Compound  Symmetry  Case  Theory  Remark  Volume per atom [Å^3/atom]  experiment
Ge2Si3  Imma  (010) in-plane biaxial strain of -1%  PBEsol  -  21  -
Hf2TlC MAX phase  -  uniaxially strained by -1.5% along [0001]  PBEsol  -  17  -
ZnPbHg6Se8  Pm  -  r²SCAN  -  30  -
MgBi2O4  C2/m  at p = 1.5 GPa  HSE06  -  14  -
GaSb  -  (001) in-plane biaxial strain of -2.4%  r²SCAN  -  28  -
RbKCu4Cl4I2  Pm  -  PET-OMat-S (machine-learned potential)  -  28  -
TiCu5Au4  C2/m  -  EAM (force field)  -  14  -
In6WO12  R-3  (10-10) in-plane biaxial strain of +0.8%  r²SCAN  -  12  unstrained In6WO12 (R-3): volume 12.19 Å³/atom (diffraction)
Hf2MnPt9  I4/mmm  -  PBEsol  not the ground state  15  -
Ba2InSbP  P21/m  -  PBEsol  -  34  -
Au2CuSb  P4/mmm  -  PET-MAD-S 1.6 (machine-learned potential)  -  18  -
Na3Tl3Ga2N6  P-6  -  r²SCAN  -  16  -
LaPtPdIn  P63mc  -  r²SCAN  -  22  -
LaYAl2  Fm-3m  -  PET-OMat-S (machine-learned potential)  -  25  -
AgCuInGaSe4  I-4  -  r²SCAN  -  25  -
Cs2RbAsF6  Fm-3m  -  PBEsol+D3(BJ)  -  20  -